Simulation summary

hexagonal Cl$_3$CoCs (#194), +0.75% biaxial strain parallel to (0001) by LDA -> near-Fermi-level density of states (DOS, window half-width ≈ 0.2 eV) 0.951 states/eV per atom, spin polarization around the Fermi energy -99.91 %, largest local magnetic moment (spin contribution) 2.395 Bohr magnetons; vs experiment: Cl3CoCs (P63/mmc): ordered moment 3.11 μB (for Co, extrapolated to 0 K, by neutron diffraction, on a single crystal)
tetragonal HgNi$_2$Sc$_3$ (#123) by HSEsol -> compression modulus 108 GPa
rhombohedral GeMgMn$_2$O$_6$ (#146) by M06-SX -> theoretical VBM–CBM gap 2.75 eV
NaBa2PtO6 (P4/mmm) by r2SCAN -> ΔE$_f$ -1.43 eV per atom